Simulation summary

With PET-OMAD-S (machine-learned potential), we obtain for SbGa3Al2N6 (space group P3m1) an average volume per atom of 12 Å3/atom.
Calculations on Ta5NbC6 (space group Pmmm) (+3% biaxial strain in the (001) plane, other dimensions held) with DFT (PBE) yield a mean distance to the closest neighbouring atom of 2.268 Å, a minimum first-shell distance around C of 2.260 Å and a first-shell C bond distance (max.) of 2.309 Å.
With DFT (PBEsol), we obtain for trisilver arsenide (space group #221) (remark: doubtful) a bulk modulus B of 114 GPa.
With DFT (PBE), we obtain for Tl$_{12}$NFBr$_{8}$ (space group #83) an electron band mass of 0.37 m0.
Calculations on beta-GaAlO3 (space group C2/m) (+2.4% biaxial strain in the (010) plane) with DFT (PBE) yield an average volume per atom of 11 Å3/atom.
With DFT (PBEsol), we obtain for Ag$_{3}$Zn$_{3}$CdSn (space group #25) (+1.6% (100) biaxial strain) (remark: doubtful) an elastic strain energy of 2.200 meV atom⁻¹.
With r2SCAN+SOC, we obtain for ordered HgS$_{0.5}$Se$_{0.5}$ (space group #123) a calculated bandgap of 0.0 eV.
Calculations on a two-dimensional crystal of titanium(IV) telluride with CHGNet 0.3.0 (machine-learned potential) yield an average in-plane Young's modulus of the sheet of 14.98 N/m.
Calculations on In$_{2}$AlP$_{2}$As (space group #44) with DFT (PBEsol) yield an enthalpy of formation of -0.3 eV/atom.
With DFT-LDA, we obtain for Si$_{4}$Ge$_{3}$C (space group #215) an average volume per atom of 18 Å3/atom.
With r2SCAN meta-GGA, we obtain for Al$_{3}$P$_{2}$As (space group #156) an electron band mass of 0.32 m0.
Calculations on a sheet of MoTe2 (+0.5% biaxial strain in its plane) with MS2 yield a conduction band minimum below the vacuum level of 3.8 eV.
Calculations on ordered Sn$_{0.5}$Si$_{0.5}$O$_{2}$ (space group #65) (-1% (001) biaxial strain) with PBEsol+D3(BJ) yield a hole conductivity effective mass (directional harmonic mean) of 1.329 m0.
With DFT (PBE), we obtain for Al$_{3}$As$_{2}$PO$_{12}$ (space group #5) a cell length a of 8.801 Å, a cell length b of 5.154 Å, a unit-cell parameter c of 11.36 Å, a ρ of 2.925 g/cm^3, a mean distance to the closest neighbouring atom of 1.667 Å and a conventional unit cell angle β of 90.35 deg.
Calculations on a sheet of YCI (+4.5% uniaxial strain in its plane, at right angles to a shortest lattice vector) with DFT (PBEsol) yield a work function of 4.5 eV.
Calculations on Ruddlesden-Popper distrontium titanate (space group #139) with DFT (PBEsol) yield a calculated bandgap of 2.0 eV. In the lab, it shows a band gap of 3.52 eV (powder, 295 K, diffuse reflectance).